Computed values

With r2SCAN's bands fitted to HSE06's (with spin-orbit coupling), we obtain for AgCd<sub>2</sub>AlS<sub>4</sub> in No. 31 (temperature: 600, bands: hse06, carriers: electrons, doping: 19) a bandgap of the input band structure (HSE06 with SOC) of 2.62 eV.

With HSE06 hybrid DFT, we obtain for lithium calcium germanate in No. 121 a calculated bandgap energy of 6.22 eV.

Calculations on CaTaN<sub>2</sub> in No. 166 with r2SCAN, at 300 K with vibrations yield an equilibrium volume at 300 K (r2SCAN + phonons) of 12.16 Å³ per atom.

Calculations on AgZn<sub>2</sub>GaSe<sub>4</sub> in No. 121 with G0W0@r2SCAN (with r2SCAN's spin-orbit coupling added) yield a calculated lowest direct G₀W₀ quasiparticle gap including SOC of 1.91 eV and a calculated energy difference between the lowest direct and fundamental quasiparticle gaps (G₀W₀ including spin–orbit coupling) of 0.00 eV.

With DD-r2SCANH with spin-orbit coupling, we obtain for CuAsO<sub>4</sub> in No. 15 a DD-r2SCANH minimum direct gap minus fundamental gap of 0.00 eV.

With r2SCAN meta-GGA, we obtain for Sc<sub>4</sub>In<sub>2</sub>O<sub>9</sub> in No. 165 a ΔE<sub>f</sub> of -3.15 eV per atom.

Calculations on InAs<sub>3</sub>Se<sub>6</sub> in No. 11 with a photodiode's simulation (drift-diffusion, with HSE06's gap and carriers and r2SCAN+rVV10's spectrum) yield a bandwidth (BW) as a photodiode of 2.13 GHz, a η × f<sub>3dB</sub> of 1.88 GHz, a J<sub>sat</sub> of 751.3 A/cm² and a QE at 980 nm of 88 %.

In experiments on BaGe2P2 (P42mc), the volume is 24.66 Å³/atom (diffraction). With r2SCAN+rVV10, we obtain for BaGe<sub>2</sub>P<sub>2</sub> in No. 105 a volume per atom of 24.7 Å³ per atom.